Calculated properties

As measured, ZnS (P63mc) has a volume of 19.81 Å³/atom (4-layer polytype, diffraction). With MACE-MPA-0+D3(BJ) (machine-learned potential), we obtain for 4H-ZnS (space group P63mc) a mean atomic volume of 19.5 A^3/atom. With BLYP, we obtain for tetragonal Ca2ScNbO6 (space group P4/mmm, #123) a mean atomic volume of 13.5 A^3/atom. With rev-vdW-DF2, we obtain for Sn4Si4C5Ge3 (space group P3m1) (-2.4% biaxial strain in the (0001) plane) a mean atomic volume of 16.6 A^3/atom. With GFN1-xTB (tight binding), we obtain for hexagonal NbMoS4 (space group P-6m2, #187) (biaxial ε∥ = +2%, (0001) plane) a mean atomic volume of 17.6 A^3/atom. With MACE-MPA-0 (machine-learned potential), we obtain for tetragonal Ni2CuAl3 (space group P4mm, #99) a mean atomic volume of 12.6 A^3/atom. With PET-OMat-S (machine-learned potential), we obtain for orthorhombic Pb2Cd3S4Se (space group Imm2, #44) a mean atomic volume of 30.6 A^3/atom. Calculations on GaAl3N4 (space group P-43m) with PBE yield a mean atomic volume of 11.0 A^3/atom. With PET-OMat-S (machine-learned potential), we obtain for Fe3NiB2 (space group Fmm2) (+2% biaxial strain in the (001) plane) a mean atomic volume of 9.2 A^3/atom.